magnesium hafnate (MgHfO3) (No. 161) / vdW-DF-cx / energy of formation -3.28 eV per atom
ZrAl3BeN5 (No. 160) / r²SCAN / energy of formation -1.54 eV per atom
Hg4B6O11 (No. 5) / r2SCAN+rVV10 / energy of formation -1.92 eV per atom
LiFe6PdN2 (P42/mmc) / r²SCAN / energy of formation -0.16 eV per atom
InPb2SbO6 (No. 146) / r2SCAN+rVV10 / energy of formation -1.58 eV per atom
ZrI2Br (No. 12) / HSE / energy of formation -1.24 eV per atom
ZnNaCsCl4 (No. 82) / r2SCANh / energy of formation -1.87 eV per atom
phosphorus oxynitride (PON) (No. 9) / r²SCAN / energy of formation -1.26 eV per atom [measured: PON (alloy, I-42d): formation enthalpy -371.7 kJ/mol (298 K, high-temperature solution calorimetry in sodium molybdate melt)]